Simulation summary

Task: estimate the vdW-DF3-opt2 result for rhombohedral Rb2KCu3Bi2 in #166.
Answer: formation enthalpy -0.09 eV per atom

Q: What does BLYP give for CaLa3Au2Si2 in P1?
A: The DOS near EF (about ±0.4 eV) is 0.787 states/eV per atom.

Task: estimate the MS-PBEl result for orthorhombic Cr2ZrTi2CP4 in #44.
Answer: DOS near EF (about ±0.2 eV) 0.470 states/eV per atom, spin polarization P close to the Fermi level 24.64 % and largest local magnetic moment (spin contribution) 2.931 μB

Q: What does r2SCAN give for trigonal HgZn3S3Te in #156?
A: The V/N is 23.3 Å3/atom.

Q: What does PET-OMat-S (machine-learned potential) give for tetragonal UFe5Si3 in #123?
A: The V/N is 12.9 Å3/atom.

Q: What does r2SCAN-L give for orthorhombic Co4Pt3Ni in #71 (remark: doubtful: it includes the strain energy of another functional's geometry)?
A: The formation enthalpy is -0.07 eV per atom.

Q: What does PBEsol give for orthorhombic Ti2TaAl3 in #65 (under uniaxial strain of -3.6% in the [100] direction)?
A: The V/N is 15.8 Å3/atom.

Task: estimate the PBEsol+D3(BJ) result for gray arsenic in #166 (+2.4% (0001) biaxial strain).
Answer: strain energy 12.42 meV atom⁻¹ and average in-plane stress (tensile positive) 4.157 GPa

Q: What does HSE06 give for monoclinic AgFeBr2I2 in #5?
A: The magnetization M is 0.00 μ_B/atom.

Q: What does PBEsol+D3(BJ) give for CuIn3As2Se2 in P-4m2 (remark: doubtful: it includes the strain energy of another functional's geometry)?
A: The formation enthalpy is -0.22 eV per atom.

In experiments on YSe (Fm-3m), the volume is 23.76 Å³/atom (diffraction).
Task: estimate the MS0 result for cubic YSe (yttrium monoselenide) in #221.
Answer: V/N 22.3 Å3/atom

Task: estimate the LAK result for cubic Sr2TiRuO6 in #225.
Answer: formation enthalpy -2.85 eV per atom

Q: What does PET-OMat-S (machine-learned potential) give for CeNi2P2 in I4/mmm (+1.6% biaxial strain in the (100) plane, other dimensions held)?
A: The strain energy is 6.535 meV atom⁻¹ and the average in-plane stress (tensile positive) is 4.310 GPa.

Q: What does rVV10 give for triclinic C6Al2Cl10N2S4 in #2?
A: The calculated energy gap is 0.75 eV.

Task: estimate the PBEsol result for orthorhombic RbHg2GaTe4 in #23 (remark: without LO-TO splitting).
Answer: highest optical phonon frequency at Γ 207 cm^-1

In experiments on SbSeBr (Pnma), the band gap is 1.92 eV (single crystal, photoconductivity spectrum).
Task: estimate the LDA result for trigonal SbSeBr (antimony selenobromide) in #156 (P3m1 ordered phase, 12% dissimilar pairs).
Answer: calculated energy gap 0.00 eV